- Zr2Ti3Cr in R-3m, #166: PET-OMat-S (machine-learned potential) volume 18.2 Å³ per atom
- Ni2SnCuIn2 in P-6m2, #187: HSE06 volume 17.3 Å³ per atom
- rock-salt indium monotelluride: PET-OMAD-S (machine-learned potential) volume 29.0 Å³ per atom [measured: volume 29.22 Å³/atom (diffraction)]
- InSnSe in R-3m, #166: LDA volume 30.7 Å³ per atom
- CoInSn in F-43m, #216: r2SCAN volume 19.3 Å³ per atom
- Ba2BiTaO6 in Pmm2: AM05 volume 17.7 Å³ per atom
- AuRhSe2 in P63/mmc, #194: PBEsol volume 21.5 Å³ per atom
- La2GeI2 in R-3m, #166, pressurized to 6 GPa: LDA volume 30.7 Å³ per atom [measured: La2GeI2 (R-3m) at ambient pressure: volume 37.51 Å³/atom (diffraction)]